Task: estimate the vdW-DF3-opt2 result for AsNaSe₂ (No. 61).
Answer: atomic volume 26 A^3/atom
When it is measured, the volume is 26.13 Å³/atom (diffraction).